First-principles data

BiNbTe4 in P21/m, at 3 GPa; revTPSS; calculated band gap 0.0 eV
MnPtMgO4 in Imma, no spin; GGA-PBEsol; volume 11 Å³/atom
Cs2PbF6 in Fm-3m; PET-OMAD-S (machine-learned potential); volume 22 Å³/atom
Pb6S5Te in P3m1; GGA-PBE (remark: doubtful: it includes the strain energy of another functional's geometry); formation energy -0.4 eV/atom
WAg4O4 in I4/mmm; DFT-LDA; calculated smallest direct gap 0.985 eV
ZrHfSe4 in P-4m2, at 0.5 GPa; PBE+rVV10L; calculated band gap 0.2 eV
PrLuAgZn in P4mm; GGA-PBEsol (remark: doubtful); density of states within about 0.2 eV of the Fermi level 2.747 states/eV per atom; spin polarisation near the Fermi level 77.84 %; largest spin moment on one atom 2.125 μB
AlB3P4 in P-43m, +3% uniaxial strain along [111]; GFN1-xTB (tight binding); volume 15 Å³/atom
γ-germanium(IV) nitride; GGA-PBE; shear modulus (Hill average) 155.9 GPa; Young's modulus (Hill average) 370.7 GPa; elastic constant C11 330.8 GPa; elastic constant C12 132.5 GPa; elastic constant C44 211.2 GPa [experimental value: shear modulus 188 GPa (laser ultrasonics)]
GeSiC2 in P3m1, +1% biaxial strain in the (0001) plane; HSE06 hybrid DFT; calculated smallest direct gap 4.189 eV
Co2MoB4 in Immm, -3% uniaxial strain along [001]; DFT-LDA; density of states within about 0.2 eV of the Fermi level 0.267 states/eV per atom; energy relative to the unstrained cell 13.60 meV/atom; uniaxial stress, positive in tension -18.87 GPa
Mo3Ti3C4Si2 in P3m1; TPSS; density of states within about 0.4 eV of the Fermi level 0.486 states/eV per atom